When WMo [Cmmm] (+1.5% biaxial strain in the (010) plane) is calculated with DFT-r2SCAN, the calculated band gap is 0.00 eV.

We ran SCAN on Ce2AsO2 [I4/mmm] (remark: doubtful: so small a gap may close between the k-points) and found that its calculated band gap is 0.05 eV.

We ran DFT (LDA) on FeCo2Ni [Cmmm] and found that its net moment is 1.67 μB per atom.

We ran DFT-r2SCAN on Ge2Bi2Te5 [Cm] and found that its calculated smallest direct gap is 0.393 eV.

When CaHoPd2 [Fm-3m] ((001) plane strained biaxially by +3%) is calculated with PET-OMat-S (machine-learned potential) (remark: not the ground state), the volume is 22.3 Å³ per atom.

When KBaZrNbO6 [F-43m] is calculated with DFT-PBEsol, the calculated smallest direct gap is 2.291 eV.

We ran revPBE+D3(BJ) on Al3PAs2 [P3m1] and found that its bulk modulus is 82 GPa.

We ran DFT-r2SCAN on alpha-Y and found that its volume is 33.5 Å³ per atom. When Y (P63/mmc) is measured, the volume is 33.01 Å³/atom (diffraction).

When Pd [I4/mmm] is calculated with DFT-r2SCAN, the density of states within about 0.2 eV of the Fermi level is 1.435 states/eV per atom and the mean Fermi velocity is 4.329 10⁵ m/s.

When Si5GeN8 [Pm] (+2% biaxial strain in the (001) plane) is calculated with PBE+D3, the hole mass (harmonic mean over directions) is 1.030 m_e.

We ran DFT-r2SCAN on SnPb2Ge3 [I-4m2] (remark: doubtful: it includes the strain energy of another functional's geometry) and found that its energy of formation is 0.19 eV per atom.

When δ2-MoN is calculated with WC, the density of states within about 0.2 eV of the Fermi level is 0.479 states/eV per atom and the mean Fermi velocity is 6.800 10⁵ m/s.

When Sc4YInN6 [C2/m] is calculated with DFT (LDA), the hole mass (harmonic mean over directions) is 0.469 m_e.

We ran DFT-PBEsol on NbMoN2 [P-6] (-1% uniaxial strain parallel to [11-20]) and found that its volume is 10.9 Å³ per atom.

We ran r2SCAN+rVV10 on WMoSe2Te2 [P3m1] (+2.25% biaxial strain in the (0001) plane) and found that its calculated smallest direct gap is 0.344 eV.

When SiCO4 [P21] ((010) plane strained biaxially by +1.6%) is calculated with DFT-PBE, the energy relative to the unstrained cell is 2.625 meV/atom and the mean in-plane stress, positive in tension is 2.576 GPa.